With r2SCAN+SOC, we obtain for Cl substituting for F (next to 6 K) in FrK2F3 [P-3m1] (16.7% Cl) a theoretical max. energy gap near E$_F$ of 4.856 eV and a theoretical HOMO-LUMO energy gap ΔE$_{HL}$ of 4.856 eV.

Calculations on Pb3SnS4 [Pmn21] with SCAN yield a theoretical max. energy gap near E$_F$ of 0.621 eV and a theoretical HOMO-LUMO energy gap ΔE$_{HL}$ of 0.621 eV.

Calculations on RaB$_2$SnO$_6$ [R$\bar{3}$, No. 148] with AM05 yield a theoretical max. energy gap near E$_F$ of 3.734 eV and a theoretical HOMO-LUMO energy gap ΔE$_{HL}$ of 3.734 eV.

With HSE06, we obtain for Br$_{\mathrm{Te}}$ (site 3 of 4) in MgCd$_5$Se$_2$Te$_4$ [P3m1, No. 156] (1 in 12) (remark: doubtful: the k-mesh, or the interpolation on it, may be too coarse) a theoretical max. energy gap near E$_F$ of 1.275 eV.

Calculations on calcium orthovanadate [C2/m, No. 12] with RS-DDH yield a theoretical max. energy gap near E$_F$ of 6.151 eV and a theoretical HOMO-LUMO energy gap ΔE$_{HL}$ of 6.151 eV. Measurements on Ca3V2O8 (R3c) find an optical gap of 3.5 eV (fundamental absorption boundary, optical absorption).

Calculations on selenium on the iodine site in rhombohedral AuSr$_4$N$_2$I [R$\bar{3}$m, No. 166] (1 out of 4) with HSE03 yield a theoretical max. energy gap near E$_F$ of 1.070 eV, a theoretical HOMO-LUMO energy gap ΔE$_{HL}$ of 0.000 eV, a net magnetic moment of the simulation cell (spin only) of 1 Bohr magnetons and a largest local magnetic moment (spin contribution) of 0.303 Bohr magnetons.

Calculations on P$_{\mathrm{O}}$ (next to 1 Te) in γ-tellurium dioxide (12.5% P) with AM05 yield a theoretical max. energy gap near E$_F$ of 1.157 eV and a theoretical HOMO-LUMO energy gap ΔE$_{HL}$ of 0.185 eV. Experimentally, undoped TeO2 (P41212) has an optical gap of 3.5 eV.

With r2SCANh, we obtain for silver aluminate [Pna2$_1$, No. 33] a theoretical max. energy gap near E$_F$ of 2.116 eV and a theoretical HOMO-LUMO energy gap ΔE$_{HL}$ of 2.116 eV. Experimentally, AgAlO2 (Pna21) has an optical gap of 2.8 eV (give or take 0.1, at an unstated temperature, by diffuse reflectance, on a powder).

With HSE06+D3(BJ), we obtain for I substituting for Se (site 1 of 2) in Hf5S6Se4 [C2/m] (1 in 12) a theoretical max. energy gap near E$_F$ of 1.560 eV and a theoretical HOMO-LUMO energy gap ΔE$_{HL}$ of 0.000 eV. As measured, undoped HfS1.2Se0.8 (alloy, CdI2-type layered hexagonal, P-3m1) has a band gap of 1.66 eV (300 K, optical absorption).

Calculations on Va$_{\mathrm{In}}^{0}$ (site 3 of 3) in In$_3$GaAl$_3$P$_7$ [Imm2, No. 44] (28-atom cell) with r2SCAN yield a theoretical max. energy gap near E$_F$ of 1.237 eV and a theoretical HOMO-LUMO energy gap ΔE$_{HL}$ of 0.000 eV.

Calculations on Ge$_{\mathrm{B}}$ in AlBN$_2$ [P3m1, No. 156] (1 in 9) with HSE06@PBE yield a theoretical max. energy gap near E$_F$ of 2.379 eV, a theoretical HOMO-LUMO energy gap ΔE$_{HL}$ of 1.109 eV, a net magnetic moment of the simulation cell (spin only) of 0.990 Bohr magnetons and a largest local magnetic moment (spin contribution) of 0.132 Bohr magnetons.

With PBEsol0, we obtain for Ba$_{\mathrm{Y}}$ (site 2 of 3) in monoclinic yttria [C2/m, No. 12] (1 in 12) a theoretical max. energy gap near E$_F$ of 3.362 eV, a theoretical HOMO-LUMO energy gap ΔE$_{HL}$ of 2.768 eV, a net magnetic moment of the simulation cell (spin only) of 1 Bohr magnetons and a largest local magnetic moment (spin contribution) of 0.504 Bohr magnetons. As measured, undoped Y2O3 (Ia-3) has a band gap of 5.6 eV (approximate).